Computed values

r2SCAN run on PrCoGa₂ (space group Cmmm) finished: volume = 19 Å³/atom
r2SCAN run on Mn3Fe4Co (space group I4/mmm) finished: volume = 12 Å³/atom
r2SCAN+rVV10 run on Zn3SnO (space group Pm-3m) finished: volume = 15 Å³/atom
r2SCAN+U run on CsSrFe₃O₆ (space group P2₁) finished: volume = 18 Å³/atom
r2SCAN+rVV10 run on ZrVSbO₇ (space group P2₁/m) finished: volume = 15 Å³/atom
r2SCAN run on TiGe (space group Cmcm) finished: volume = 16 Å³/atom
r2SCAN run on BaMg₂P₂ (space group P3̄m1) finished: volume = 25 Å³/atom
r2SCAN+rVV10 run on Ag₂ScCl₇ (space group C2/m) finished: volume = 25 Å³/atom
r2SCAN run on Zr₂GeN₄ (space group Cmmm) finished: volume = 12 Å³/atom
PBE0 run on Na₄CaCd₃Zr₂O₁₀ (space group P1̄) finished: volume = 13 Å³/atom
r2SCAN+rVV10 run on Cu2Te (space group P21/c) finished: volume = 19 Å³/atom
r2SCAN+rVV10 run on TaO2(NO3) (space group C2/c) finished: volume = 12 Å³/atom
r2SCAN run on Sr2Mg3O5 (space group C2/m) finished: volume = 13 Å³/atom
HSE06 run on SrAgNbO₄ (space group Cccm) finished: volume = 15 Å³/atom
r2SCAN run on CrTe (space group Fm3̄m) finished: volume = 24 Å³/atom [measured: CrTe (P63/mmc): volume 21.31 Å³/atom (diffraction)]
r2SCAN run on LuGaO (space group P2₁/c) finished: volume = 16 Å³/atom
r2SCAN run on Mo₇C₂ (space group P2₁/c) finished: volume = 14 Å³/atom
r2SCAN run on CaMnAs (space group P4/nmm) finished: volume = 21 Å³/atom
r2SCAN run on HfNbSi₂ (space group I4/mmm) finished: volume = 17 Å³/atom
r2SCAN+rVV10 run on PbYAuO₅ (space group P2₁2₁2₁), no spin finished: volume = 15 Å³/atom
r2SCAN run on SrCa₄Si₂ (space group Cm) finished: volume = 31 Å³/atom
r2SCAN+rVV10 run on YTaF₈ (space group P2₁) finished: volume = 13 Å³/atom
r2SCAN+rVV10 run on HfZrSn₂O₆ (space group P2₁/c) finished: volume = 14 Å³/atom
r2SCAN+rVV10 run on BiMg₃O₅ (space group P1̄) finished: volume = 11 Å³/atom
r2SCAN run on Ba₅Zr₂P₃ (space group P1̄) finished: volume = 41 Å³/atom
r2SCAN run on C (space group Fd-3m) finished: volume = 6 Å³/atom [measured: volume 5.67 Å³/atom (293 K, diffraction)]
r2SCAN run on NiAl₃Ge₃ (space group P3̄m1) finished: volume = 19 Å³/atom
r2SCAN run on Nb₅Si₃ (space group I4/mcm) finished: volume = 16 Å³/atom [measured: volume 16.03 Å³/atom (diffraction)]
r2SCAN run on SrCa4O5 (space group I4/m) finished: volume = 14 Å³/atom
r2SCAN+rVV10 run on PdHf2O6 (space group Pca21) finished: volume = 11 Å³/atom
HSE06 run on LiBa₃RuIrO₉ (space group P6₃mc) finished: volume = 14 Å³/atom
r2SCAN run on Hf₄Mo (space group P2₁3), no spin finished: volume = 21 Å³/atom